formula  symmetry  theory  remark  top zone-centre optical mode [cm^-1]  experimental value
GaIn4As5  Imm2, #44  DFT (r2SCAN)  without LO-TO splitting  245  In0.8Ga0.2As (alloy, F-43m): highest zone-centre phonon 250 cm⁻¹ (far-infrared reflectivity)